DFT results

- orthorhombic GeSc₂TeS₃ (#44), under biaxial strain of +1.2% in the (001) plane: DFT-LDA longest distance from Te to its first shell of neighbours 2.893 Å, strain normal to the (001) plane -0.516 %
- monoclinic PdIr₃SiGe₃ (#6): MACE-MPA-0 (machine-learned potential) (remark: without LO-TO splitting) top optical phonon 363 cm⁻¹
- B-Ta₂O₅ (#15), +2.25% (010) biaxial strain, out-of-plane dimension fixed: GGA-PBEsol hole mass (harmonic mean over directions) 2.792 m_e, energy relative to the unstrained cell 11.43 meV/atom, mean in-plane stress, positive in tension 7.381 GPa
- tetragonal LiI (#139): GW (G0W0 from PBE) theoretical smallest direct gap 6.157 eV [measured: LiI (rock salt, Fm-3m): band gap = 6.1 eV (mostly low-temperature values)]
- tetragonal KBa₄Sb₃O (#140), under biaxial strain of -1.5% in the (010) plane: r²SCAN lattice constant a 8.888 Å, lattice constant c 16.43 Å, density 4.964 g/cm³, mean distance to the nearest neighbour 2.855 Å, shortest distance from K to its first shell of neighbours 3.552 Å, longest distance from K to its first shell of neighbours 3.588 Å [measured: unstrained KBa4Sb3O (I4/mcm): a = 8.824, c = 16.594 Å]
- rhombohedral CrMn₃Ge₄ (#146), uniaxially strained by -1.2% along [0001]: GGA-PBE lattice constant a 6.763 Å, lattice constant c 8.157 Å, density 7.822 g/cm³, mean distance to the nearest neighbour 2.421 Å, shortest distance from Cr to its first shell of neighbours 2.401 Å, longest distance from Cr to its first shell of neighbours 2.924 Å
- trigonal SnMoS₄ (#156): rev-vdW-DF2 lattice constant a 3.473 Å, lattice constant c 11.72 Å, density 4.653 g/cm³, mean distance to the nearest neighbour 2.502 Å, shortest distance from Sn to its first shell of neighbours 2.537 Å, longest distance from Sn to its first shell of neighbours 2.539 Å
- BaAl2TiO6 (R32): GGA-PBEsol hole mass (harmonic mean over directions) 0.938 m_e
- γ-CuCl, under biaxial strain of -0.75% in the (110) plane: GGA-PBE theoretical band gap 0.53 eV [measured: unstrained CuCl (F-43m): band gap = 3.4 eV (direct)]
- rhombohedral HfVCSi (#160), under 10 GPa pressure: CHGNet 0.3.0 (machine-learned potential) volume 12.9 Å³ per atom
- monoclinic HfPtSe₄ (#10): PET-MAD-S 1.6+D3(BJ) (machine-learned potential) lowest optical phonon at the zone centre (negative if imaginary) -49.13 cm⁻¹
- trigonal SnGe₄C (#156): rSCAN (remark: doubtful: it includes the strain energy of another functional's geometry) energy of formation 0.55 eV per atom
- monoclinic B₄N₃P (#8), under biaxial strain of +1.5% in the (001) plane: HSE06@PBE theoretical smallest direct gap 3.090 eV
- tetragonal In₂NP (#115): RPBE volume 21.8 Å³ per atom
- rhombohedral TlVCGe (#160): GGA-PBEsol density 7.213 g/cm³, mean distance to the nearest neighbour 2.079 Å, lattice constant a 3.832 Å, lattice constant c 18.46 Å, mean distance from the Tl site to its 3 nearest neighbours 2.312 Å
- tetragonal Cu₂MnGaSe₄ (#82), uniaxially strained by +0.5% along [001]: DFT-LDA density of states within about 0.2 eV of the Fermi level 0.311 states/eV per atom, spin polarisation near the Fermi level 99.89 %, largest spin moment on one atom 4.210 μB
- HfVS4, sheet, -1.6% uniaxial strain in its plane, at right angles to a shortest lattice vector: GGA-PBE density of states within about 0.2 eV of the Fermi level 0.471 states/eV per atom, spin polarisation near the Fermi level 92.14 %, largest spin moment on one atom 1.054 μB, energy relative to the unstrained cell 2.077 meV/atom, uniaxial stress, positive in tension -1.180 N/m
- monoclinic CuCrHfSe₄ (#10), uniaxially strained by -2% along [001]: HSE largest spin moment on one atom 3.113 μB
- tetragonal Pd₄Se (#114), under biaxial strain of -0.5% in the (001) plane: r²SCAN strain normal to the (001) plane 0.744 %
- rhombohedral LiAuTaCl₆ (#146), uniaxially strained by -3% along [11̄00]: rev-vdW-DF2 volume 22.9 Å³ per atom
- GeF2 (P212121): GLLB-SC theoretical band gap 6.35 eV
- 15R-ZnS: GGA-PBEsol theoretical band gap 2.11 eV [measured: ZnS (phase not stated): band gap = 3.68 eV (bulk, approximate value)]
- WPt (P4/nmm): DFT-LDA density 20.95 g/cm³, mean distance to the nearest neighbour 2.696 Å, lattice constant a 2.719 Å, lattice constant c 8.126 Å, mean distance from the Pt site to its 14 nearest neighbours 2.924 Å
- Ga4N2PAs (Imm2): DFT-LDA energy of formation 0.39 eV per atom